formula, space group, system, functional, result, experimental value
CuCa2GaTe4, I-42m, -, TASK, calculated minimum direct energy gap 1.676 eV, -
In3PAs2, I-4m2, -, PBE0, calculated minimum direct energy gap 1.013 eV, "In3PAs2 (alloy, F-43m): band gap 0.7 eV (0 K, transmission edge and photoluminescence)"
C6NH6Br3, P21/m, -, SCAN, calculated minimum direct energy gap 3.750 eV, -
Ca2InSbO6, R3, -, HSE, calculated minimum direct energy gap 4.049 eV; directionally averaged hole effective mass (harmonic mean) 2.861 m₀, "Ca2InSbO6 (P21/c): band gap 4.5 eV (powder, diffuse reflectance)"
Zn4HgSeTe4, P1, +2.4% biaxial strain in the (001) plane, r²SCAN0, calculated minimum direct energy gap 2.248 eV, -
Y4HfTi3O14, R-3m, -, PBE0, calculated minimum direct energy gap 5.329 eV, -
C4H4TlI3N2, P-1, P = 4 GPa, HSE06+D3(BJ), calculated minimum direct energy gap 2.340 eV, -
SrCaMo2O8, I-4, -, r²SCAN, calculated minimum direct energy gap 3.943 eV, -
Ga5N2P2As, Imm2, uniaxial strain ∥ [010]: +2%, HSE, calculated minimum direct energy gap 1.320 eV, -
Mg2Cd3S2Te3, R3m, on the lattice of Mg2Zn3S2Te3, GW (G0W0@r²SCAN), calculated minimum direct energy gap 1.645 eV, -
SrZrN2, I-42d, P = 3 GPa, r²SCAN, calculated minimum direct energy gap 3.027 eV, -
Cd8SSe7, P3m1, -, PBE0, calculated minimum direct energy gap 2.219 eV, -
Pb3Cd2S5, I4/mmm, -, vdW-DF2, calculated minimum direct energy gap 0.881 eV, -
HfGeSeTe3, Cmc21, P = 4 GPa, HSE06+D3(BJ), calculated minimum direct energy gap 0.682 eV, -
AgIn2F7, R-3m, -, LMBJ, calculated minimum direct energy gap 3.230 eV, -
LiCN, Pnma, +2.4% shear strain between [001] and [010], r²SCAN, calculated minimum direct energy gap 5.932 eV, -